Simulation summary

TaRuCu₂ (space group I4/mmm) by r2SCAN -> unit-cell edge length a 3.636 Å, c 8.183 Å, D_calc 12.56 g/cm^3, avg. NN distance rNN 2.571 Å, smallest interatomic separation 2.571 Å
Hf₂PtSe₄Te₂, point defect Bi(Te) (next to 2 Hf and 1 Pt) in a sheet, site fraction 1/10 by r2SCAN -> unit-cell edge length a 3.789 Å, lattice parameter b 19.44 Å, thickness excluding van der Waals radii 3.601 Å, mean dopant-site bond length (CN = 3) 2.999 Å, relative change in area per atom -0.767 %
RuSn₂ (space group I4/mcm), point defect In(Sn), site fraction 1/16 by r2SCAN -> unit-cell edge length a 6.379 Å, c 5.778 Å, mean dopant-site bond length (CN = 15) 3.230 Å, volume change per atom 0.084 %
SrHfZr₂N₄ (space group R3m), point defect Ti(Zr) (site 2 of 2), site fraction 1/8 by r2SCAN -> unit-cell edge length a 3.269 Å, c 33.51 Å, mean dopant-site bond length (CN = 6) 2.213 Å, volume change per atom -1.323 %
C (space group R3̄m), point defect S(C) (site 1 of 2), S doping level: 1.92% by r²SCAN+rVV10 -> unit-cell edge length a 2.465 Å, c 21.16 Å, mean dopant-site bond length (CN = 3) 1.718 Å, volume change per atom 3.131 %
Ru₅Rh (space group P6̄m2) by r2SCAN -> unit-cell edge length a 2.703 Å, c 12.83 Å, D_calc 12.45 g/cm^3, avg. NN distance rNN 2.630 Å, smallest interatomic separation 2.614 Å
Pb₂ZrTiO₆ (space group Cm), point defect Y(Zr), site fraction 1/4 by r2SCAN -> unit-cell edge length a 6.080 Å, lattice parameter b 5.874 Å, c 7.932 Å, mean dopant-site bond length (CN = 6) 2.224 Å, volume change per atom 2.534 %
chalcopyrite ZnGeAs₂, point defect Rh(Zn), site fraction 1/8 by r2SCAN -> unit-cell edge length a 5.701 Å, c 11.09 Å, mean dopant-site bond length (CN = 4) 2.358 Å, volume change per atom -0.049 %
Ca₂CoCuN₂ (space group Pmmm), point defect Ir(Co), site fraction 1/4 by r2SCAN -> unit-cell edge length a 3.576 Å, lattice parameter b 3.695 Å, c 6.921 Å, mean dopant-site bond length (CN = 2) 1.868 Å, volume change per atom 1.409 %
Pt₅Ag₃ (space group Cmmm) by r2SCAN (remark: doubtful: the k-mesh, or the interpolation on it, may be too coarse) -> unit-cell edge length a 7.801 Å, lattice parameter b 8.149 Å, c 3.996 Å
Sn4Ge3 (space group P1) by r2SCAN -> unit-cell edge length a 4.374 Å, lattice parameter b 7.590 Å, c 13.12 Å
Nb₅Si₄ (space group P6₃/mcm), point defect Pb(Si) (8-fold site), site fraction 1/16 by r2SCAN -> unit-cell edge length a 7.871 Å, c 5.388 Å, mean dopant-site bond length (CN = 8) 2.725 Å, volume change per atom 2.465 %
YSi₃ (space group I4/mmm) by r2SCAN -> unit-cell edge length a 7.211 Å, c 10.86 Å
Rb₃SbF₆ (space group R3), point defect S(F) (site 1 of 2), site fraction 1/24 by PBEsol -> unit-cell edge length a 6.795 Å, c 16.07 Å, mean shortest interatomic distance from the doping site 2.416 Å, volume change per atom 2.211 %
PtSe₄, freestanding sheet by r2SCAN -> unit-cell edge length a 4.994 Å, lattice parameter b 6.984 Å, thickness excluding van der Waals radii 3.814 Å
Sr₄CdInSn₂ (space group Pmm2) by r2SCAN -> unit-cell edge length a 4.739 Å, lattice parameter b 4.888 Å, c 12.29 Å, D_calc 4.755 g/cm^3, avg. NN distance rNN 3.230 Å, mean Sn–neighbor distance (2 nearest neighbors) 2.955 Å
Pd₂Ga₂Al (space group P3̄m1) by r2SCAN -> unit-cell edge length a 4.235 Å, c 5.157 Å, D_calc 7.862 g/cm^3, avg. NN distance rNN 2.534 Å, mean Al–neighbor distance (6 nearest neighbors) 2.566 Å
Ga₅Al₂P₃As₄ (space group P1), point defect Ge(Al) (next to 4 As), site fraction 1/4 by r2SCAN -> unit-cell edge length a 3.962 Å, lattice parameter b 6.836 Å, c 11.88 Å, mean dopant-site bond length (CN = 4) 2.498 Å, volume change per atom 0.922 %
RbGaHf₂O₆ (space group P4/mmm) by r2SCAN -> unit-cell edge length a 5.970 Å, c 4.044 Å
Zr5Ru (space group C2/m), Ti substituting for Zr (13-fold site), 1 in 30 by r2SCAN -> unit-cell edge length a 10.98 Å, lattice parameter b 3.313 Å, c 7.369 Å, mean dopant-site bond length (CN = 13) 3.145 Å, volume change per atom -0.764 %
TiNi₂Sn (space group Fm3̄m) by r2SCAN -> unit-cell edge length a 6.067 Å; vs experiment: a = 6.089 Å (diffraction)
MgLaZn (space group P31m), point defect Li(Zn) (next to 6 La and 3 Mg), site fraction 1/9 by r2SCAN -> unit-cell edge length a 7.467 Å, c 4.742 Å, mean dopant-site bond length (CN = 9) 3.207 Å, volume change per atom 0.788 %
InSeO₃F (space group P2₁/m), point defect As(O) (2-fold site), site fraction 1/12 by HSE06 -> unit-cell edge length a 4.294 Å, lattice parameter b 6.833 Å, c 6.547 Å, mean shortest interatomic distance from the doping site 2.376 Å, volume change per atom 6.070 %
In₃AlAs₄ (space group P3m1) by HSE06 -> unit-cell edge length a 4.233 Å, c 13.93 Å, D_calc 5.154 g/cm^3, avg. NN distance rNN 2.570 Å, smallest interatomic separation 2.466 Å